Computed values

Calculations on the (110) surface of half-Heusler LiInSn (4.7 Å film) with PBEsol yield an E_vac − E_CBM of 3.45 eV.

With r2SCAN, we obtain for a neutral As vacancy in Al3P2As (P3m1) (24-atom cell) (remark: doubtful: the moment doesn't fit the electron count, so bands are partly filled on this k-mesh) a total spin moment per cell of 0.778 Bohr magnetons and a largest atomic spin magnetic moment of 0.057 Bohr magnetons.

With r2SCAN, we obtain for Nb4InC3 (No. 194) an electronic density of states near the Fermi level (within about 0.4 eV) of 0.276 states/eV per atom.

With PBE0@PBE, we obtain for the (110) surface of SnPtS4 (No. 74) (7.6 Å film) a calculated bandgap of 1.97 eV.

With r2SCAN, we obtain for a Zn_Li center in alpha-LiBi (25% Zn) (remark: doubtful) a c of 4.152 angstrom and a relative change in mean atomic volume of 0.242 %.

With r2SCAN, we obtain for a Ga_Sn center in ordered Si0.5Ge0.25Sn0.25 (No. 160) (1 in 7) a cell parameter a of 4.054 angstrom, a c of 20.02 angstrom, an average nearest-neighbor distance at the 4-coordinate dopant site of 2.395 angstrom and a relative change in mean atomic volume of -1.894 %.

Calculations on the (010) surface of GeSi2N4 (No. 11) (7.4 Å film) with HSE03 yield a calculated minimum direct energy gap of 1.949 eV.

With PBEsol, we obtain for Ru11Pt (No. 25) an electronic density of states near the Fermi level (within about 0.4 eV) of 0.903 states/eV per atom.

With PBEsol, we obtain for a Si_Ga center (site 1 of 2) in Ga2InP3 (No. 156) (1 in 8) (remark: doubtful) a total spin moment per cell of 0.220 Bohr magnetons and a largest atomic spin magnetic moment of 0.022 Bohr magnetons.

With SevenNet-0 (machine-learned potential), we obtain for the (010) surface of Au2O3 (gold(III) oxide) (No. 43) (12.8 Å film) a surface energy per unit area of 0.69 J/m².

With PBE, we obtain for the (010) surface of Ge2N2O (Cmc21) (11.7 Å film) a surface energy per unit area of 1.45 J/m².

Calculations on CsRbCd2Br6 (No. 225) with PBEsol yield a ΔH_f of -1.35 eV per atom.

When Fe (Im-3m) is measured, the saturation moment per atom is 2.22 μB (magnetization). Calculations on bcc Fe (Im-3m) with r²SCAN+rVV10 yield a magnetization M of 2.59 μB/atom.

With PBEsol, we obtain for orthorhombic ruthenium diboride an electronic density of states near the Fermi level (within about 0.4 eV) of 0.238 states/eV per atom.

With PBEsol, we obtain for the (100) surface of WGeSn (No. 12) (13.0 Å film) an electronic density of states near the Fermi level (within about 0.2 eV) of 0.647 states/eV per atom.

Calculations on an O_i^{0} center in ordered AlAs0.5P0.5 (No. 115) (32-atom cell) with HSE06@PBE yield a calculated largest eigenvalue gap in the neighborhood of the Fermi level of 2.095 eV and a calculated energy separation between the highest filled and lowest empty states of 2.095 eV.

Calculations on an O_i^{0} center in PtNi3Si4 (No. 38) (32-atom cell) with r2SCAN yield an electronic density of states near the Fermi level (within about 0.4 eV) of 0.261 states/eV per atom.

Calculations on a 2D form of In4TeSe2S (No. 8) (2 layers) with HSE06@PBE (remark: doubtful) yield a valence band maximum below the vacuum level of 5.70 eV.

With PBE, we obtain for NbMnGe (No. 189) an electronic density of states near the Fermi level (within about 0.2 eV) of 0.664 states/eV per atom, a near-E_F spin polarization of 25.44 % and a largest atomic spin magnetic moment of 0.939 Bohr magnetons.

Calculations on a Ga_Si center (site 2 of 4) in Si (silicon) (No. 12) (6.25% Ga) with r2SCAN yield a cell parameter a of 14.01 angstrom, a lattice constant b of 3.812 angstrom, a c of 6.364 angstrom, an average nearest-neighbor distance at the 4-coordinate dopant site of 2.436 angstrom and a relative change in mean atomic volume of 0.934 %.

Calculations on the (10-10) surface of ScHfSi (No. 194) (16.1 Å film) with PBEsol yield a surface energy per unit area of 1.75 J/m².

Calculations on Sn substituting for Ga (site 1 of 5) in Ga5AlP6 (P3m1) (20% Sn) with B3LYP yield a calculated energy separation between the highest filled and lowest empty states of 0.000 eV.

With LDA, we obtain for the (101) surface of LaRu2P2 (No. 139) (11.3 Å film) (remark: doubtful: it includes the strain energy of another functional's geometry) a surface energy per unit area of 1.86 J/m².

As measured, SiO2 (quartz, P3121) has a mean surface energy of 0.78 J/m² (powder). With PBEsol+D3, we obtain for the (0001) surface of alpha-quartz SiO2 (P3221) (7.3 Å film) (remark: doubtful: it includes the strain energy of another functional's geometry) a surface energy per unit area of 2.55 J/m².